DFT results

## CdCl2-type NiCl2 (space group R-3m), sheet, 3 layers
r²SCAN results
computed E_gap: 2.25 eV
experiment: bulk NiCl2 (R-3m): band gap 4.7 eV (single crystal, 100 K, photoconductivity)

## GeLuScTiO₆ (space group R3, #146)
optB88-vdW results
enthalpy of formation: -3.18 eV atom⁻¹

## LiHg₃ (space group P6₃/mmc, #194), (0001) slab, 7.1 Å film
WC results
remark: doubtful: it includes the strain energy of another functional's geometry
surface energy: 0.47 J m-2

## ordered TaW₀.₅Mo₀.₅Al₆ (space group Pmmm, #47)
PBE results
remark: doubtful
density of states N(E) averaged over approximately E_F ± 0.4 eV: 0.372 states/eV per atom